| Formula | Symmetry | System | Functional | Result | lab value |
|---|---|---|---|---|---|
| NiCu5Al2 | R-3m, #166 | (11-20) plane strained biaxially by -1% | LDA | theoretical band gap 0.00 eV | - |
| NbMo | Pm-3m, #221 | - | GGA-PBE | density of states N(E) averaged over approximately E_F ± 0.2 eV 0.587 states/eV per atom; average v_F 8.372 10⁵ m/s; Hill-averaged shear modulus G_H 80.41 GPa; Hill-averaged Young's modulus 214.6 GPa; elastic constant C11 377.1 GPa; elastic constant C12 135.4 GPa | - |
| TlYS2 | R-3m, #166 | - | GW (G0W0@PBEsol) | theoretical smallest direct gap 3.355 eV | - |
| NbWMo2Se8 | P3m1, #156 | pressurized to 2 GPa | PBE+D3(BJ) | density of states N(E) averaged over approximately E_F ± 0.4 eV 0.216 states/eV per atom | - |
| GeBi2Te4 | I-4m2, #119 | - | AM05 | formation enthalpy -0.06 eV atom⁻¹ | GeBi2Te4 (R-3m): formation enthalpy = -114 kJ/mol |
| rock-salt VC | Fm-3m | +1.6% biaxial strain in the (001) plane | RPBE | volume per atom 9.4 Å3/atom | unstrained VC (Fm-3m): volume = 9.14 Å³/atom (diffraction) |
| ZnAl | R-3m, #166 | (0001) plane strained biaxially by +1% | PET-OMAD-S (machine-learned potential) | volume per atom 15.4 Å3/atom | - |
| ScGa3Al2N6 | P3m1 | - | GGA-PBEsol | unit cell dimension a 3.201 Å; unit-cell edge length c 15.58 Å; mass density 4.708 g/cm3; ⟨d_NN⟩ 1.935 Å | - |